Al4Se3Te3 (space group P2/m, no. 10) was studied in DFT (LDA) (remark: doubtful: it includes the strain energy of another functional's geometry), where its formation enthalpy equals -0.59 eV atom⁻¹. NbTiSr2O6 (space group P4/mmm, no. 123) was studied in DFT-PBEsol, where its atomic volume equals 12.4 Å³/atom. HfTa2NbN4 (space group P-6m2) was studied in WC, where its density of states within about 0.2 eV of the Fermi energy equals 0.187 states/eV per atom. AgP2VSe6 (space group C2) was studied in PBE+D3(BJ), where its atomic volume equals 22.5 Å³/atom. Experiment gives it a volume of 23.35 Å³/atom (diffraction). CeB3C3 (space group R3m) was studied in DFT-PBE, where its net magnetization equals 0.00 μ_B/atom. NiCoSi (space group F-43m, no. 216) (keeping the PtNiSi lattice) was studied in LDA (VWN), where its density of states within about 0.2 eV of the Fermi energy equals 1.837 states/eV per atom, its average Fermi velocity equals 1.729 10⁵ m/s, its spin polarization ratio near the Fermi energy equals -68.30 % and its maximum site-projected spin moment equals 1.348 μ_B. Within DFT-PBEsol, TiSi2 (space group Fm-3m) is found to have an atomic volume of 17.0 Å³/atom. In experiments on TiSi2 (Fddd), the volume is 14.14 Å³/atom (diffraction). cubic perovskite ZrPbO3 was studied in DFT (r2SCAN), where its compression modulus equals 171 GPa. In experiments on ZrPbO3 (Pbam), the bulk modulus is 102 GPa. In8Ag3Ni (space group C2, no. 5) was studied in PET-OMat-S (machine-learned potential), where its compression modulus equals 54 GPa. Within DFT-PBE, tausonite (TiSrO3) (-2.4% equibiaxial strain in (110)) (remark: without LO-TO splitting) is found to have a top zone-centre optical mode of 565 1/cm. In the lab, unstrained TiSrO3 (cubic perovskite, Pm-3m) shows a highest zone-centre phonon of 546 cm⁻¹ (earlier experimental reports). Co2Pt3Si10 (space group I4/mmm) was studied in LAK, where its calculated VBM–CBM gap equals 0.00 eV. Al8Te3Se2S3 (space group P4mm, no. 99) (keeping the In8Te3Se2S3 lattice) was studied in DFT-PBE, where its calculated VBM–CBM gap equals 0.00 eV. L12 Ir3Zr (space group Pm-3m, no. 221) (+0.5% equibiaxial strain in (001)) was studied in MACE-MPA-0 (machine-learned potential), where its lowest optical phonon frequency at Γ (imaginary shown as negative) equals 97.53 1/cm. Within rev-vdW-DF2, ZrCoH3 (space group Cmcm, no. 63) is found to have an atomic volume of 7.8 Å³/atom. Within DFT-PBEsol, Bi2CoLi6 (space group P-62m, no. 189) is found to have an atomic volume of 18.6 Å³/atom. Within PBE+U, Sr2MnNiO5 (space group Ima2) is found to have a lattice parameter a of 16.09 Å, a unit-cell parameter b of 5.613 Å and a length of lattice vector c of 5.538 Å. Within PBE+U, CoBaC2O6 (space group C2/m, no. 12) is found to have an atomic volume of 12.7 Å³/atom. NiPd (space group R-3m, no. 166) (+0.75% equibiaxial strain in (0001)) was studied in MEAM (force field), where its strain-induced change in total energy equals 1.484 meV atom⁻¹ and its average of the two in-plane principal stresses (tension taken as positive) equals 2.360 GPa. Within DFT (r2SCAN), Fe2CrHf (space group P4/mmm, no. 123) (remark: without LO-TO splitting) is found to have a top zone-centre optical mode of 292 1/cm. Within MACE-MPA-0 (machine-learned potential), ZrS2 (space group I4_1/amd, no. 141) (remark: doubtful: it includes the strain energy of another functional's geometry) is found to have a relative energy E_rel (reference: Fm-3m structure) of -136.4 meV atom⁻¹. Within DFT (r2SCAN), Hf2Ti2AlN3 (space group P63/mmc) (-2% biaxial strain in the (0001) plane) is found to have a lattice parameter a of 3.039 Å, a length of lattice vector c of 24.31 Å, a ρ of 8.912 g/cm³, a mean nearest-neighbour (NN) spacing of 2.231 Å, a distance from hafnium to the closest atom in its first coordination shell of 2.192 Å and a longest Hf–neighbour distance in the first coordination sphere of 2.239 Å. Within rSCAN, cubic CaZrO3 (space group Pm-3m) is found to have an atomic volume of 13.9 Å³/atom. Experimentally, it has a volume of 12.99 Å³/atom (diffraction). Ni13Lu4B4 (space group Cmmm, no. 65) was studied in DFT-PBE, where its atomic volume equals 13.0 Å³/atom. HfTi4Se10 (space group P-3m1) (-0.75% biaxial strain in the (0001) plane) was studied in PBE+D3(BJ), where its lattice parameter a equals 3.508 Å, its length of lattice vector c equals 29.51 Å, its ρ equals 6.125 g/cm³, its mean nearest-neighbour (NN) spacing equals 2.563 Å, its distance from hafnium to the closest atom in its first coordination shell equals 2.630 Å and its longest Hf–neighbour distance in the first coordination sphere equals 2.630 Å.